Calculated properties

crystal & space group & experiment & theory & result \\
\hline
InTe5 (indium telluride) & #8 & - & r2SCAN+rVV10 & C11 41.4 GPa; C12 38.1 GPa; C13 34.3 GPa; C22 67.3 GPa; C23 50.1 GPa; C33 63.3 GPa \\
Ba3Er2Cu2PtO10 & C2/m & - & r²SCAN & C46 -2.1 GPa \\
La2SnTe5 (lanthanum tin telluride) & #55 & - & r2SCAN+rVV10 & C11 82.1 GPa; C12 35.1 GPa; C13 48.2 GPa; C22 78.9 GPa; C23 42.3 GPa; C33 92.8 GPa \\
K2TlAs (potassium thallium arsenide) & #11 & - & r2SCAN+rVV10 & C46 3.9 GPa \\
BaYCuSe3 (barium yttrium copper selenide) & #63 & - & r2SCAN+rVV10 & C44 13.9 GPa; C55 31.5 GPa; C66 43.7 GPa \\
ordered Ta1.8Nb0.2O5 & #82 & - & r²SCAN & C16 -55.1 GPa \\
Ni-Ru-Ir compound NiRu4Ir & #38 & - & r²SCAN & C11 633 GPa; C12 187 GPa; C13 188 GPa; C22 581 GPa; C23 200 GPa; C33 567 GPa \\
La-Mg-Rh-Ir compound La2Mg4RhIr & #38 & - & r²SCAN & C44 9.0 GPa; C55 32.7 GPa; C66 49.9 GPa \\
Lu3Al5O12 & Ia-3d & C11 342 GPa, C12 112 GPa, C44 115 GPa & r²SCAN & C11 343 GPa; C12 120 GPa; C44 119 GPa \\
Mn(SO4)2 & #146 & - & r2SCAN+U & C15 -6.1 GPa \\
Sc-Zn-Ga compound Sc2Zn2Ga & #65 & - & r²SCAN & C44 45.2 GPa; C55 54.7 GPa; C66 66.0 GPa \\
Gd2WO6 (gadolinium tungsten oxide) & #19 & - & r²SCAN & C11 233 GPa; C12 102 GPa; C13 108 GPa; C22 227 GPa; C23 92.9 GPa; C33 213 GPa \\
Ta2MoAu & P4/mmm & - & r²SCAN & C11 322 GPa; C12 186 GPa; C13 181 GPa; C33 272 GPa; C44 81.2 GPa; C66 80.9 GPa \\
AgCu2Cl6 & P-1 & - & r2SCAN+rVV10 & C45 1.0 GPa; C46 -3.5 GPa; C56 1.1 GPa \\
Pd2Se3 & Cmcm & - & r2SCAN+rVV10 & C44 4.9 GPa; C55 38.7 GPa; C66 15.4 GPa \\
La-Ir-Pt-Sn compound La3Ir2PtSn3 & #189 & - & r²SCAN & C11 165 GPa; C12 71.7 GPa; C13 82.6 GPa; C33 178 GPa; C44 50.3 GPa \\